WC run on Au1 Co1 Na2 O4 (Cm), +1.5% biaxial strain parallel to (100), zero out-of-plane strain finished: largest on-site spin moment = 1.527 Bohr magnetons
rMS-RPBEl run on Cu1 O2 S1 Si1 (Pmc21), P = 2 GPa (remark: doubtful: the k-mesh, or the interpolation on it, may be too coarse) finished: largest on-site spin moment = 0.260 Bohr magnetons
hybrid DFT (HSE06) run on Ba2 Cu1 Ni1 O4 (C2/m), (001) biaxial strain, ε = -2% finished: largest on-site spin moment = 0.649 Bohr magnetons, strain energy = 8.133 meV per atom, direction-averaged in-plane stress σ_ip (positive for tension) = -4.233 GPa
hybrid DFT (HSE06) run on Al1 Bi1 La1 O6 Ti1 (R3) finished: largest on-site spin moment = 0.729 Bohr magnetons
SCAN+rVV10 run on Cu1 O6 V2 (P-1), +1% [001] uniaxial strain, lateral dimensions fixed finished: largest on-site spin moment = 0.685 Bohr magnetons [expt.: Cu1 O6 V2 (P-1): ordered moment 0.72 μB (for Cu, assuming one of two possible magnetic structures, extrapolated to 0 K, by neutron diffraction, on a powder)]
r2SCAN+rVV10 run on Ni4 O8 Si1 Sn1 (F-43m), P = 8 GPa finished: largest on-site spin moment = 1.661 Bohr magnetons
LDA+U run on Cr1 F6 Sr1 (R-3) finished: largest on-site spin moment = 1.933 Bohr magnetons
DD-r2SCANH run on Al1 F5 Mn1 (Immm), (100) biaxial strain, ε = +0.8% finished: largest on-site spin moment = 4.482 Bohr magnetons [expt.: unstrained Al1 F5 Mn1 (phase not stated): ordered moment 4.05 μB (for Mn, 1.2 K)]
hybrid DFT (HSE06) run on O4 V1 Zn2 (C2/m) finished: largest on-site spin moment = 0.877 Bohr magnetons
PBEsol+SOC run on Cl1 Gd1 Te1 (P4/nmm) finished: largest on-site spin moment = 6.714 Bohr magnetons, maximum on-site orbital magnetic moment (absolute value) = 0.105 Bohr magnetons
hybrid DFT (HSE06) run on Mn6SSe2Te3 (Pm), on the lattice of Mg6SSe2Te3 finished: largest on-site spin moment = 4.568 Bohr magnetons
HSE12 run on Mn1 Na2 S4 Sn1 (I-4), same cell size and shape as Na2MnSnSe4 finished: largest on-site spin moment = 4.482 Bohr magnetons
BEEF-vdW run on C1 N2 Ni1 (P-6m2), P = 8 GPa finished: largest on-site spin moment = 1.262 Bohr magnetons
DFT (r2SCAN) run on Cu1 In1 Ti2 (P4/mmm), same cell size and shape as Ti2PdIn (remark: doubtful) finished: largest on-site spin moment = 0.866 Bohr magnetons
hybrid DFT (HSE06) run on Br1 Cl5 Rb2 V2 (Amm2) (remark: not the ground state; doubtful: the run may have ended in a false, metastable or unconverged electronic or spin state) finished: largest on-site spin moment = 2.086 Bohr magnetons
PBEsol+SOC run on CuSiO3 (Pmma), -1.5% uniaxial strain along [010] (remark: not the ground state) finished: largest on-site spin moment = 0.633 Bohr magnetons, maximum on-site orbital magnetic moment (absolute value) = 0.063 Bohr magnetons
LAK run on Cs2 F6 Mn1 V1 (Fm-3m) finished: largest on-site spin moment = 4.615 Bohr magnetons
mTASK run on InMnGaF6 (P312) finished: largest on-site spin moment = 4.743 Bohr magnetons
HLE17 run on Cr1 Ga1 O8 V2 (C2/m) finished: largest on-site spin moment = 2.989 Bohr magnetons
B3LYP run on Mo1 Te4 V1 (P-6m2), uniaxially strained by -3% along [1-100] finished: largest on-site spin moment = 1.317 Bohr magnetons
hybrid DFT (HSE06) run on Ag1 Cu1 Mn1 Si1 Te4 (I-4) finished: largest on-site spin moment = 4.654 Bohr magnetons
hybrid DFT (HSE06) run on Ba1 Mo1 O6 P1 (P312) (remark: not the ground state) finished: largest on-site spin moment = 0.618 Bohr magnetons
DFT (PBEsol) run on Co1 Nb1 O3 (R-3) finished: largest on-site spin moment = 1.844 Bohr magnetons
PBEsol+U run on Ba2 Mn2 O8 Sr1 (R-3m) finished: largest on-site spin moment = 1.853 Bohr magnetons